Calculated properties

Task: estimate the DFT (PBEsol) result for Hf4C2AsSe (P-6m2).
Answer: density of electronic states g(E) within roughly 0.2 eV on either side of the Fermi level 0.306 states/eV per atom

Task: estimate the WC result for AuIn4P2 (gold indium phosphide) (C2/m) (fixed AuSn4P2 cell).
Answer: density of electronic states g(E) within roughly 0.2 eV on either side of the Fermi level 0.410 states/eV per atom

Task: estimate the DFT-LDA result for Pt3PdFe4 (P4mm).
Answer: density of electronic states g(E) within roughly 0.2 eV on either side of the Fermi level 0.887 states/eV per atom, spin polarisation near the Fermi level -33.55 %, max. atomic spin moment ms 2.793 μ_B, spin-orbit-induced magnetic anisotropy energy (positive for an easy axis) 1.174 meV/atom, MCA energy density (+ easy axis, − easy plane) 14.51 MJ/m³ and μ_orb of the most magnetic element 0.064 μ_B

Q: What does DFT-LDA give for Pt5ZnP (platinum zinc phosphide) (P4/mmm) (under 5 GPa pressure)?
A: The density of electronic states g(E) within roughly 0.2 eV on either side of the Fermi level is 0.452 states/eV per atom.

Task: estimate the DFT (PBEsol) result for Co2SiGe (Cm) (ε_[001] = -0.8%, uniaxial).
Answer: density of electronic states g(E) within roughly 0.2 eV on either side of the Fermi level 0.550 states/eV per atom, energy relative to the unstrained structure 0.806 meV/atom and uniaxial normal stress (compression negative) -2.561 GPa

Q: What does SG4 give for BiNiAuSrSb (P4/nmm)?
A: The density of electronic states g(E) within roughly 0.2 eV on either side of the Fermi level is 0.383 states/eV per atom.

Q: What does r2SCAN+SOC give for intermetallic Hf2AuAl (I4/mmm)?
A: The density of electronic states g(E) within roughly 0.2 eV on either side of the Fermi level is 0.802 states/eV per atom.

Q: What does DFT (PBEsol) give for YAuPd4 (F-43m) (remark: doubtful)?
A: The density of electronic states g(E) within roughly 0.2 eV on either side of the Fermi level is 0.608 states/eV per atom.

Task: estimate the BLYP result for Sn2Ge3C (P3m1).
Answer: density of electronic states g(E) within roughly 0.2 eV on either side of the Fermi level 0.106 states/eV per atom

Q: What does DFT-LDA give for V6CrRu (Cmmm)?
A: The density of electronic states g(E) within roughly 0.2 eV on either side of the Fermi level is 1.092 states/eV per atom.

Task: estimate the DFT-LDA result for orthorhombic rhodium germanide.
Answer: density of electronic states g(E) within roughly 0.2 eV on either side of the Fermi level 0.482 states/eV per atom

Task: estimate the DFT (PBEsol) result for Sr2HfTiSe6 (P4mm) (at 1 GPa).
Answer: density of electronic states g(E) within roughly 0.2 eV on either side of the Fermi level 0.175 states/eV per atom

Task: estimate the HSE06 hybrid DFT result for CuBaSO (Pmmm) (ε_[001] = +0.75%, uniaxial).
Answer: density of electronic states g(E) within roughly 0.2 eV on either side of the Fermi level 0.213 states/eV per atom, ⟨vF⟩ 6.976 10⁵ m/s, energy relative to the unstrained structure 0.160 meV/atom and uniaxial normal stress (compression negative) 0.358 GPa

Q: What does HSE06 hybrid DFT give for Zr2In2Se3S3 (Pm)?
A: The density of electronic states g(E) within roughly 0.2 eV on either side of the Fermi level is 0.395 states/eV per atom.

Task: estimate the DFT-LDA result for BaSb (P63/mmc).
Answer: density of electronic states g(E) within roughly 0.2 eV on either side of the Fermi level 1.341 states/eV per atom and ⟨vF⟩ 2.935 10⁵ m/s

Q: What does DFT (PBEsol) give for Heusler SnCo2Ti (Fm-3m) (under biaxial strain of +3% in the (110) plane)?
A: The density of electronic states g(E) within roughly 0.2 eV on either side of the Fermi level is 0.445 states/eV per atom, the ⟨vF⟩ is 2.562 10⁵ m/s, the spin polarisation near the Fermi level is 24.92 %, the max. atomic spin moment ms is 1.028 μ_B, the energy relative to the unstrained structure is 22.48 meV/atom and the ⟨σ∥⟩ (tension positive) is 8.544 GPa.
When unstrained SnCo2Ti (Fm-3m) is measured, the ordered moment is 1.03 μB (for Co, Moment per Co).